Calculated properties

Si₂ON₂ in Cmc2₁ was studied in r2SCAN, where its formation energy equals -1.83 eV atom⁻¹. Experimentally, it has a formation enthalpy of -887.5 kJ/mol (sinoite, 298.15 K). NiPt8 in I4/mmm was studied in r2SCAN, where its formation energy equals -0.05 eV atom⁻¹. Mg₂TiIr₃ in Cmmm was studied in r2SCAN, where its formation energy equals -0.71 eV atom⁻¹. NaCaSi₄ in R3m was studied in r2SCAN, where its formation energy equals -0.19 eV atom⁻¹. Within r2SCAN, Mg₅NbRh₆ in Cmmm is found to have a formation energy of -0.59 eV atom⁻¹. LaMg₂Ni₉ in R-3m was studied in r2SCAN, where its formation energy equals -0.19 eV atom⁻¹. Within r2SCAN, Ta₃GaC₂ in P6₃/mmc (nonmagnetic calculation) is found to have a formation energy of -0.63 eV atom⁻¹. EuRhIn in Pnma was studied in r2SCAN, where its formation energy equals -0.65 eV atom⁻¹. Within r2SCAN, Ca₅SiO₄(PO₄)₂ in P2₁2₁2₁ is found to have a formation energy of -3.22 eV atom⁻¹. Within r2SCAN, NpNi₄Pt in F-43m is found to have a formation energy of -0.33 eV atom⁻¹. ZnScAlO₄ in Cmcm was studied in r2SCAN, where its formation energy equals -2.96 eV atom⁻¹. Within r2SCAN, alpha-cristobalite SiO₂ is found to have a formation energy of -3.02 eV atom⁻¹. Experiment gives it a formation enthalpy of -908.3 kJ/mol (298 K). Within r2SCAN+rVV10, Ge₂TeS in R3m is found to have a formation energy of -0.09 eV atom⁻¹. Within r2SCAN, Pt₃₁MoS₃₂ in Imm2 is found to have a formation energy of -0.52 eV atom⁻¹. Within r2SCAN+U, Ca₂V₃O₉ in Cc is found to have a formation energy of -2.79 eV atom⁻¹. Y₃GaS₂ in Cmcm was studied in r2SCAN+rVV10, where its formation energy equals -1.80 eV atom⁻¹. V₄Cr₅ in I4/mmm was studied in PBEsol, where its formation energy equals -0.06 eV atom⁻¹. Sc₄P₃Te in R-3m was studied in r2SCAN+rVV10, where its formation energy equals -1.67 eV atom⁻¹. Within HSE06+D3, W₁₇MoSe₃₆ in P-6m2 is found to have a formation energy of -0.64 eV atom⁻¹. CdAsO2Cl in P21/m was studied in r2SCAN+rVV10, where its formation energy equals -1.36 eV atom⁻¹. Within r2SCAN+U, Sr₁₆MnV₇O₃₂ in Pmmm is found to have a formation energy of -2.98 eV atom⁻¹. TiS in P4/nmm was studied in r2SCAN, where its formation energy equals -1.48 eV atom⁻¹. Measurements on TiS (hexagonal, P63/mmc) find a formation enthalpy of -269 kJ/mol (298 K). ScAl₃ in P6₃/mmc was studied in r2SCAN, where its formation energy equals -0.43 eV atom⁻¹. When ScAl3 (L12 ordered cubic, Pm-3m) is measured, the formation enthalpy is -174 kJ/mol (300 K). orthorhombic MoO₃ was studied in r2SCAN+rVV10, where its formation energy equals -2.07 eV atom⁻¹. In experiments on it, the formation enthalpy is -754.3 kJ/mol, or -1.954 eV/atom. Within r2SCAN+rVV10, K₃VO₄ in I-42m is found to have a formation energy of -2.36 eV atom⁻¹. Within PBE0, ZnHfO₃ in R-3c is found to have a formation energy of -2.73 eV atom⁻¹. Within r2SCAN+rVV10, Ba6Zn2Ga in I4/mmm is found to have a formation energy of -0.21 eV atom⁻¹. Within r2SCAN, apatite-type Ba₂La₃Si₃O₁₂F is found to have a formation energy of -3.54 eV atom⁻¹. Within r2SCAN, Ti₄InN₂ in Cmcm is found to have a formation energy of -1.20 eV atom⁻¹. La₄Ru₂Cl in R-3m was studied in r2SCAN+rVV10, where its formation energy equals -0.77 eV atom⁻¹. Within r2SCAN+rVV10, BeZnSi₂As₄ in I-4 is found to have a formation energy of -0.27 eV atom⁻¹. YInSe₃ in R3m was studied in r2SCAN+rVV10, where its formation energy equals -1.41 eV atom⁻¹.